{"formula": "Fe3 Si6 Zn1", "sg": "R-3m, rhombohedral", "xc": "GGA-PBE", "net moment [μB/atom]": 0.0}
{"formula": "Al2 B1 In1 N4", "sg": "Cm, monoclinic", "xc": "PBE+D3(BJ)", "mean distance from the In site to its 4 nearest neighbours [Å]": 2.123}
{"formula": "Ag1 Co1 Cu3", "sg": "Imm2, orthorhombic", "xc": "MACE-MPA-0 (machine-learned potential)", "energy of formation [eV/atom]": 0.2}
{"formula": "In4AlAs5", "sg": "I-4m2", "case": "-0.8% uniaxial strain along [100]", "xc": "MACE-MPA-0 (machine-learned potential)", "volume [Å³/atom]": 28}
{"formula": "Cr2 Hf1 N4 W1", "sg": "P3m1, trigonal", "xc": "r²SCAN", "remark": "doubtful", "volume [Å³/atom]": 10}
{"formula": "Cu1 O2 Zn1", "sg": "P4/mmm, tetragonal", "xc": "SevenNet-l3i5 (machine-learned potential)", "volume [Å³/atom]": 10}
{"formula": "Al3 Ga1 N6 Sc2", "sg": "Cm, monoclinic", "xc": "GGA-PBEsol", "remark": "doubtful: it includes the strain energy of another functional's geometry", "energy of formation [eV/atom]": -1.3}
{"formula": "ordered Sc0.5In0.5N", "sg": "P4/mmm, tetragonal", "case": "uniaxially strained by -1.5% along [001]", "xc": "GGA-PBE", "lowest optical phonon at the zone centre (negative if imaginary) [cm⁻¹]": 144.3}
{"formula": "TiPdSi2", "sg": "P21/m", "case": "-0.8% biaxial strain in the (100) plane", "xc": "GGA-PBE", "density of states within about 0.2 eV of the Fermi level [states/eV per atom]": 0.345, "energy relative to the unstrained cell [meV/atom]": 1.100, "mean in-plane stress, positive in tension [GPa]": -1.378}
{"formula": "As2 Ga3 P1", "sg": "P3m1, trigonal", "xc": "GGA-PBEsol", "computed smallest direct gap [eV]": 0.774}
{"formula": "Ge5 Si1", "sg": "Imm2, orthorhombic", "case": "biaxially strained by -0.5% in the (001) plane", "xc": "optB88-vdW", "energy relative to the unstrained cell [meV/atom]": 0.421, "mean in-plane stress, positive in tension [GPa]": -0.579}
{"formula": "HfZrSeS3O2", "case": "sheet, -2% biaxial strain in its plane", "xc": "LDA", "hole mass (harmonic mean over directions) [m_e]": 0.299, "energy relative to the unstrained cell [meV/atom]": 7.922, "mean in-plane stress, positive in tension [N/m]": -2.983}
{"formula": "corundum-type Mg4Ta2O9", "sg": "P-3c1, trigonal", "xc": "GGA-PBEsol", "computed band gap [eV]": 4.2}
{"formula": "MgAl3", "sg": "Cmmm", "case": "+1.5% biaxial strain in the (001) plane", "xc": "GGA-PBEsol", "longest distance from Mg to its first shell of neighbours [Å]": 2.951, "strain normal to the (001) plane [%]": -1.717}
{"formula": "CO2", "sg": "P3221", "case": "at 9 GPa", "xc": "r²SCAN", "volume [Å³/atom]": 7, "observed": "CO2 (Pa-3) at ambient pressure: volume = 14.82 Å³/atom (150 K, diffraction)"}
{"formula": "cupric oxide (CuO)", "case": "sheet", "xc": "GGA-PBE", "remark": "without LO-TO splitting", "top optical phonon [cm-1]": 570}